| Crystal | Space group | System | Theory | Remark | WF [eV] | measured |
|---|---|---|---|---|---|---|
| ullmannite (NiSbS) | - | (001) surface, 11.9 Å thick film | r2SCAN meta-GGA | - | 4.8 | - |
| ordered ZrSnS2Te1.5Se0.5 | - | 2D sheet | DFT (PBE) | - | 5.5 | - |
| C16 Zr2Fe(101) surface | - | 4.2 Å thick film | r2SCAN meta-GGA | - | 3.6 | - |
| Li | Fm-3m | (110) surface, 9.2 Å film | DFT-LDA | - | 3.2 | Li (Im-3m): work function = 2.9 eV |
| NaAgO(110) surface | F-43m | 9.9 Å thick film | DFT (PBEsol) | - | 3.5 | - |
| Hf3CN2 | P-3m1 | (10-10) surface, 8.4 Å film | DFT (PBE) | - | 3.8 | - |
| Ca | - | (110)-cut slab, ~14 Å thick, outermost Ca replaced by Sr | PBE+D3 | - | 2.4 | - |
| Ru3Pt(100) surface | Imm2 | 8.1 Å thick film | DFT (PBEsol) | - | 4.9 | - |
| Pt2AuAg(010) surface | C2/m | 4.2 Å thick film | DFT (PBEsol) | - | 5.0 | - |
| Co | - | (111)-cut slab, film thickness ~8 Å | DFT (PBEsol) | - | 5.1 | - |
| TlBiTe2 | R-3m | (10-10) surface, 4.0 Å film | RPBE | - | 4.6 | - |
| Heusler TiFe2Sn(110) surface | Fm-3m | 6.3 Å thick film | r2SCAN meta-GGA | doubtful | 4.4 | - |
| RuRhCoAl3(010) surface | Amm2 | 6.2 Å thick film | DFT-LDA | - | 5.0 | - |
| TaP(110) surface | I41md | 4.7 Å thick film | HSE06 hybrid DFT | doubtful | 4.6 | - |
| ordered FeS0.5Se0.5 | P4mm | 2D sheet, 1L nanosheet | DFT (PBEsol) | doubtful | 4.8 | - |
| ordered Zr0.5Ti0.5Si | - | (100)-cut slab, ca. 7 Å thick, in the ordered crystal's own setting, outermost Ti sites occupied by Ta | DFT (PBEsol) | - | 4.0 | - |